Simulation summary

rutile vanadium dioxide (space group P4$_2$/mnm), ferromagnetic (001) planes stacked antiferromagnetically / PBE (remark: doubtful: the cell isn't fully relaxed) / volume: 9.8 Å³ per atom [experimental value: VO2 (P42/mnm): volume = 9.77 Å³/atom (diffraction)]
orthorhombic TiNbO$_4$ (space group Cmmm), (001) in-plane biaxial strain of +3%, no out-of-plane cell relaxation / PBEsol / density of states within about 0.2 eV of the Fermi level: 0.565 states/eV per atom / energy relative to the unstrained cell: 29.38 meV/atom / mean in-plane stress, positive in tension: 13.13 GPa